First-principles data

NaLi<sub>2</sub>CuTiSe<sub>4</sub> [P-42m, tetragonal] by SCAN => computed E<sub>gap</sub> 1.8 eV
CrSi2 [P6422], at 1.5 GPa by PET-OMat-S+D3(BJ) (machine-learned potential) (remark: without LO-TO splitting) => highest optical phonon frequency at Γ 494 cm⁻¹; vs lab value: CrSi2 (P6422) at ambient pressure: highest zone-centre phonon 456 cm⁻¹ (single crystal, 295 K, circularly polarised Raman)
GaAlN<sub>2</sub> [R3m, rhombohedral], in the InAlN<sub>2</sub> lattice by PET-OMAD-S (machine-learned potential) => bulk modulus B 87 GPa
FePTe<sub>3</sub>, 2D slab by LDA => electron affinity 4.9 eV
CdZnSe2 [P-3m1] by rev-vdW-DF2 => wavenumber of the lowest-lying optical phonon at the Brillouin zone centre (negative if imaginary) 18.93 cm⁻¹
Zr<sub>3</sub>O [R32, rhombohedral], applied [0001]–[1-100] shear of +1.5% by PBE => average nearest-neighbor distance 2.270 Å, shortest O–neighbor distance in the first coordination shell 2.262 Å, longest O–neighbour distance in the first coordination sphere 2.293 Å
LaY<sub>3</sub>O<sub>6</sub> [Cm, monoclinic], under uniaxial strain of -0.8% in the [001] direction by MACE-MPA-0 (machine-learned potential) => atomic volume 15 A^3/atom
VMnAg<sub>5</sub> [Cm, monoclinic], applied [010]–[001] shear of +2.25% by PBEsol (remark: not the ground state) => average nearest-neighbor distance 2.774 Å, shortest V–neighbor distance in the first coordination shell 2.770 Å, longest V–neighbour distance in the first coordination sphere 2.909 Å
vanadium pentoxide [Cmmm, orthorhombic] by PBE => atomic volume 12 A^3/atom; vs lab value: V2O5 (Pmmn): volume 12.65 Å³/atom (diffraction)
CsRbCd<sub>2</sub>F<sub>6</sub> [Fm-3m, cubic] by PET-OMat-S (machine-learned potential) => atomic volume 19 A^3/atom
HfSnS<sub>2</sub>Te<sub>2</sub>, 2D slab, uniaxially strained in-plane by -1.5%, normal to a shortest lattice vector by PET-OMat-S (machine-learned potential) => strain energy 0.589 meV atom⁻¹, σ<sub>2D</sub> (uniaxial, tensile positive) -0.332 N/m
Ga4PAs2Sb [P3m1] by LDA (remark: without LO-TO splitting) => highest optical phonon frequency at Γ 355 cm⁻¹
AuSn<sub>2</sub> [Fm-3m, cubic] by PBEsol (remark: without LO-TO splitting) => highest optical phonon frequency at Γ 117 cm⁻¹
α-titanium nitride bromide by r²SCAN+rVV10 (remark: doubtful) => hole conductivity effective mass (directional harmonic mean) 0.368 m_e
Cu<sub>2</sub>InAlSe<sub>4</sub> [P-3m1, trigonal], under uniaxial strain of +0.75% in the [11-20] direction by PBE => electron band mass 0.13 m_e
ZrSi<sub>2</sub>C<sub>3</sub> [P6<sub>3</sub>mc, hexagonal] by PBEsol => enthalpy of formation 0.0 eV atom⁻¹
BAlSbAs [Pm], Pm order with 50% unlike pairs by PBEsol => atomic volume 20 A^3/atom
GaTe [R3m] by HSE06@PBE => computed E<sub>g</sub> (direct) 1.266 eV; vs lab value: GaTe (P63/mmc): smallest direct gap 1.45 eV (film, optical transmission)
ScBN<sub>2</sub> [P3m1, trigonal], in the AlBN<sub>2</sub> lattice by PBE => elastic modulus C<sub>11</sub> 326.1 GPa, elastic modulus C<sub>12</sub> 252.9 GPa, elastic modulus C<sub>13</sub> 330.7 GPa, elastic modulus C<sub>33</sub> 656.5 GPa, elastic modulus C<sub>44</sub> -295.3 GPa
Mg<sub>3</sub>Zn<sub>5</sub>S<sub>4</sub>Se<sub>4</sub> [Pm, monoclinic], under uniaxial strain of +0.75% in the [010] direction by MACE-MPA-0 (machine-learned potential) => atomic volume 23 A^3/atom
SnSiO4 [Cmmm], -1.5% biaxial strain in the (100) plane by PBEsol => longest O–neighbour distance in the first coordination sphere 2.249 Å, strain perpendicular to the (100) plane 0.728 %
moganite (silica) [C2/c, monoclinic], under uniaxial strain of -1% in the [001] direction by Vashishta (force field) => strain energy 0.230 meV atom⁻¹, applied uniaxial stress (σ > 0 for tension) -0.612 GPa
Nb<sub>2</sub>S<sub>5</sub> [C2, monoclinic] by PBE => wavenumber of the lowest-lying optical phonon at the Brillouin zone centre (negative if imaginary) 18.99 cm⁻¹
Cd<sub>2</sub>ZnTe<sub>3</sub> [P3m1, trigonal] by PBE => computed E<sub>g</sub> (direct) 0.617 eV